DFT results

Q: What does DFT-PBEsol give for Si5Ge2Sn3 in Imm2?
A: The density of states within about 0.2 eV of the Fermi level is 0.049 states/eV per atom.

Task: estimate the PET-OMat-S (machine-learned potential) result for β-GeTe (at p = 2 GPa).
Answer: volume 26.0 Å³ per atom
Experimentally, GeTe (Fm-3m) at ambient pressure has a volume of 26.81 Å³/atom (diffraction).

Q: What does BEEF-vdW give for Au9In4 in P-43m ((001)-plane biaxial strain: +3%, cell clamped out of plane)?
A: The density of states within about 0.4 eV of the Fermi level is 0.309 states/eV per atom, the energy relative to the unstrained cell is 16.54 meV/atom and the mean in-plane stress, positive in tension is 3.840 GPa.

Task: estimate the optB86b-vdW result for USn in Pm-3m.
Answer: net moment 1.60 μB per atom

Q: What does DFT-r2SCAN give for La4As2SSe2 in C2/m (-2% uniaxial strain along [010])?
A: The computed band gap is 0.00 eV.

Q: What does PET-MAD-S 1.6+D3(BJ) (machine-learned potential) give for Rb2AgRhF6 in Fm-3m?
A: The energy of formation is -2.28 eV per atom.

Task: estimate the MACE-MPA-0 (machine-learned potential) result for half-Heusler TbNiBi.
Answer: volume 22.9 Å³ per atom

Task: estimate the DFT-PBEsol result for MnCoSi2 in P21.
Answer: lattice constant a 4.447 Å, lattice constant b 4.385 Å, lattice constant c 4.452 Å, density 6.506 g/cm³, mean distance to the nearest neighbour 2.268 Å and β of the conventional cell 90.52 °

Task: estimate the DFT-HSE06 result for IrCu5 in R32.
Answer: density of states within about 0.2 eV of the Fermi level 0.299 states/eV per atom

Q: What does DFT-r2SCAN give for rhombohedral LaGaO3?
A: The computed band gap is 4.39 eV.
Measurements on LaGaO3 (Pnma) find a band gap of 4.4 eV.

Q: What does vdW-DF2 give for SrPdSb2O6 in R3 (remark: without LO-TO splitting)?
A: The top optical phonon is 587 cm⁻¹.

Task: estimate the DFT (LDA) result for SrClI in C2/m.
Answer: mean electron mass 0.31 electron masses

Q: What does DFT-HSE06 give for Au3VS3Te in R3m?
A: The computed band gap is 1.39 eV.

Task: estimate the DFT-HSE06 result for Ti2W10Al3Cu in Fmm2 ((001) in-plane biaxial strain of +4.5%).
Answer: volume 16.2 Å³ per atom

Q: What does DFT-PBEsol give for RhCu11 in C2/m?
A: The energy of formation is 0.01 eV per atom.

Task: estimate the PBEsol+D3(BJ) result for alpha-CF4 in C2/c (at p = 1 GPa).
Answer: mean electron mass 1.63 electron masses